[DFT (r2SCAN)] Ti19MnGe14 (P312, no. 149): DOS within ~0.4 eV of E_F = 0.636 states/eV per atom, spin polarization near E_F = 3.36 %, highest spin moment of any atom = 3.378 Bohr magnetons
[BEEF-vdW] Pd13In3 (Amm2, no. 38), Cd_In center (next to 1 In and 11 Pd), 1 in 6: DOS within ~0.4 eV of E_F = 0.843 states/eV per atom
[DFT (r2SCAN)] Nb2TaMo5W (Cm, no. 8): DOS within ~0.4 eV of E_F = 0.496 states/eV per atom, mixing enthalpy with respect to C2/m Nb2TaW6 and C2/m Nb2TaMo6 = -4.108 meV per atom
[hybrid DFT (HSE06)] Ta5Nb3C8 (P4/mmm, no. 123), neutral V_C center (site 4 of 4), 32-atom cell: DOS within ~0.4 eV of E_F = 0.299 states/eV per atom
[hybrid DFT (HSE06)] La6CoTe2 (P31m, no. 157), neutral V_La center (14-fold site), 27-atom cell: DOS within ~0.4 eV of E_F = 0.760 states/eV per atom
[HSE06+D3(BJ)] Pd4SeS7 (P3m1, no. 156): DOS within ~0.4 eV of E_F = 0.208 states/eV per atom
[hybrid DFT (HSE06)] Ta2W5Mo (Pbam, no. 55): DOS within ~0.4 eV of E_F = 0.339 states/eV per atom
[mBEEF] RhNiCu4 (P4/mmm): DOS within ~0.4 eV of E_F = 0.839 states/eV per atom
[DFT (LDA)] Heusler NbCo2Al (Fm-3m): DOS within ~0.4 eV of E_F = 0.764 states/eV per atom, spin polarization near E_F = -0.93 %, highest spin moment of any atom = 0.780 Bohr magnetons [measured: ordered moment = 0.67 μB (for Co)]
[DFT (r2SCAN)] WAl3 (Pmm2), neutral W-on-Al antisite (site 1 of 3), 32-atom cell: DOS within ~0.4 eV of E_F = 0.361 states/eV per atom
[MS-PBEl] Ti7RhAl4C4 (Aem2, no. 39), far pair: DOS within ~0.4 eV of E_F = 0.541 states/eV per atom
[DFT-PBEsol] Ni2CuAl2 (R3m), neutral Cu vacancy, 35-atom cell: DOS within ~0.4 eV of E_F = 0.576 states/eV per atom